Task: estimate the PBE result for the (100) surface of ordered NbAs0.5P0.5 in Imm2 (slab thickness = 6.7 Å).
Answer: work function 4.57 eV

Q: What does PBEsol give for a (100) film of IrO2 (about 11 Å thick, with Se for the outermost O)?
A: The work function is 4.97 eV.

Task: estimate the PBE result for the (0001) surface of hcp Ag (slab thickness = 9.5 Å).
Answer: work function 4.51 eV
As measured, Ag (Fm-3m) has a work function of 4.3 eV (bulk).

Q: What does PBEsol give for a film, in (11-20) orientation, of ZrB2 (with a thickness of about 8 Å)?
A: The work function is 4.00 eV.

Task: estimate the r2SCAN result for the (11-20) surface of HfNbCN in R3m (slab thickness = 4.8 Å).
Answer: work function 3.61 eV

Q: What does PBEsol+D3 give for a (110) film of BeAlB (about 9 Å thick, with Mg for the outermost Al)?
A: The work function is 3.88 eV.

Q: What does PBEsol give for the (100) surface of beta-tin-type InSb in I-4m2 (slab thickness = 8.7 Å)?
A: The work function is 4.56 eV.
Experimentally, InSb (F-43m) has a work function of 4.77 eV (300 K, photoelectric emission).

Q: What does PBE give for the (10-10) surface of delafossite AgCrO2 in R-3m (5.2 Å film) (remark: not the ground state)?
A: The work function is 4.46 eV.

Task: estimate the optB88-vdW result for the (100) surface of ordered W0.5Mo0.5Si2 in C2/m (slab thickness = 3.9 Å).
Answer: work function 4.69 eV

Q: What does r2SCAN give for the (0001) surface of C40 NbSi2 (slab thickness = 8.8 Å)?
A: The work function is 3.98 eV.
In experiments on NbSi2 (P6222), the work function is 4.18 eV (298 K).

Q: What does PBEsol give for a 2D sheet of ordered NbS0.5Se1.5 (remark: doubtful)?
A: The work function is 5.65 eV.

Task: estimate the PBE result for the (11-20) surface of CoCuSi4 in R-3m (slab thickness = 5.8 Å).
Answer: work function 4.93 eV

Task: estimate the LDA result for the (11-20) surface of IrCu in P-6m2 (slab thickness = 8.0 Å).
Answer: work function 4.93 eV

Task: estimate the PBE result for the (010) surface of NbWCN in Cm (slab thickness = 8.7 Å).
Answer: work function 4.23 eV

Task: estimate the PBE+D3 result for the (11-20) surface of 1H-CaAlSi in P-6m2 (8.4 Å film).
Answer: work function 4.32 eV

Q: What does LDA give for the (010) surface of VCrH in Cm (5.8 Å film) (remark: doubtful)?
A: The work function is 3.65 eV.

Q: What does rev-vdW-DF2 give for a 2D sheet of C in R-3m (3-layer) (remark: doubtful)?
A: The work function is 4.44 eV.
Experimentally, C (P63/mmc) has a work function of 4.8 eV (film, 7 layers, Kelvin probe force microscopy in ultra-high vacuum).

Q: What does PBEsol give for the (100) surface of ordered PtGe0.5Si0.5 in Pmn2_1 (slab thickness = 9.1 Å)?
A: The work function is 4.93 eV.

Task: estimate the LDA result for a 2D sheet of ScNbN2Br2 in Pmm2 (2-layer) (remark: doubtful).
Answer: work function 7.12 eV

Q: What does r2SCAN give for the (100) surface of Sn3Se2Te in Immm (slab thickness = 6.5 Å)?
A: The work function is 4.34 eV.

Task: estimate the PBEsol result for the (11-20) surface of LiCdSn in P6_3/mmc (slab thickness = 9.6 Å).
Answer: work function 4.11 eV

Task: estimate the PBE result for the (11-20) surface of RuRh in R-3m (slab thickness = 5.3 Å).
Answer: work function 4.57 eV

Q: What does optB86b-vdW give for a film, in (001) orientation, of NiCu6 (film thickness ~8 Å, {311}-oriented with respect to the parent cubic axes, Au in place of the outermost Cu)?
A: The work function is 5.22 eV.

Task: estimate the r²SCAN+rVV10 result for the (100) surface of OsO2 in P4_2/mnm (slab thickness = 6.7 Å).
Answer: work function 5.47 eV